Computed values

According to PET-OMat-S (machine-learned potential), CaPdP [#194] (+2% biaxial strain in the (10-10) plane) has a volume of 20.8 Å³ per atom.

According to r2SCAN, CsNbO₃ [#160] has a volume of 15.4 Å³ per atom. Experimentally, CsNbO3 (P21/c) has a volume of 18.67 Å³/atom (diffraction).

At the PBEsol level, Be₆CdHgS₈ [#216] shows a volume of 16.6 Å³ per atom.

According to OFR2, SrTaO₂ [#12] has a volume of 13.1 Å³ per atom.